formula & space group & case & theory & remark & result & measured \\
\hline
B1 lead selenide & - & Sb substituting for Pb, 1/16 substitution & PBEsol & - & lattice constant a 6.091 Å; mean distance from the doped site to its 6 nearest neighbours 2.936 Å; change in volume per atom -0.846 % & - \\
FeCoNi & C2/m & - & MEAM (force field) & - & shear modulus (Hill average) 78.80 GPa; Young's modulus (Hill average) 209.2 GPa & FeCoNi (Fm-3m): shear modulus = 60 GPa (polycrystal); FeCoNi (fcc, Fm-3m): Young's modulus = 162.3 GPa (tensile test) \\
Pb$_2$SnSe$_3$ & P-3m1 & (11-20) slab, 6.4-Å-thick slab & PBEsol & - & work function 4.12 eV & - \\
BaAg$_2$S$_2$ & P-3m1 & - & SevenNet-0 (machine-learned potential) & - & formation energy -0.90 eV per atom & - \\
SiGe & P-3m1 & As substituting for Ge (site 2 of 3), 1/24 substitution & HSEsol & doubtful: the step to a band edge, which was taken from another method's bands, may not hold here & calculated gap between filled and empty levels 0.000 eV & - \\
Bi$_2$Sb$_2$Se$_3$TeS$_2$ & Pm & atomically thin sheet, 2 layers thick & PBE+D3(BJ) & - & mean distance to the nearest neighbour 2.814 Å; height between the outermost atoms 16.80 Å; mean spacing of the layers 9.576 Å & - \\
WSiGe & Pmmn & Zr substituting for W (next to 4 Ge and 6 Si), dopant: Zr, 12.5% & LDA & - & density of states within about 0.4 eV of the Fermi level 0.256 states/eV per atom & - \\
MgHgSi$_2$S$_6$ & R3 & - & MACE-MPA-0 (machine-learned potential) & - & shear modulus (Hill average) 29.82 GPa; Young's modulus (Hill average) 77.91 GPa; elastic constant C11 167.3 GPa; elastic constant C12 75.37 GPa; elastic constant C13 26.54 GPa; elastic constant C33 77.55 GPa & - \\
ZrWC$_2$ & P-6m2 & (11-20) slab, 4.6-Å-thick slab & r2SCAN+SOC & - & work function 3.86 eV & - \\
Hf$_4$PtCd & C2/m & (100) slab, 11.3-Å-thick slab & PBEsol & - & surface energy 2.72 J/m² & - \\
Ti$_3$Ge$_2$Si$_4$ & C222 & - & WC & - & density of states within about 0.4 eV of the Fermi level 0.442 states/eV per atom & - \\
NiPtMn$_2$ & I4/mmm & - & r²SCAN & not the ground state; doubtful: it includes the strain energy of another functional's geometry & energy of mixing from NiMn and PtMn in the P4/mmm structure 9.187 meV/atom & - \\
Mn$_2$Al$_2$PbGe & P4mm & Mo substituting for Mn, dopant: Mo, 12.5% & PBE+rVV10L & - & density of states within about 0.4 eV of the Fermi level 0.494 states/eV per atom; spin polarisation near the Fermi level -23.02 %; net spin moment of the cell 15 μB; largest spin moment on one atom 2.165 μB & - \\
Mg3Zn2CdTe6 & P31m & (10-10) surface, 20.1 Å film & PBE0@PBE & - & calculated band gap 3.15 eV & - \\
Ga$_3$Ge$_2$ & R-3m & (10-11) slab, 7.9-Å-thick slab & PBE & - & density of states within about 0.2 eV of the Fermi level 0.413 states/eV per atom & - \\
PtPb4 & Ccce & - & PBEsol & - & volume 27.0 Å³ per atom & PtPb4 (P4/nbm): volume = 26.55 Å³/atom (diffraction) \\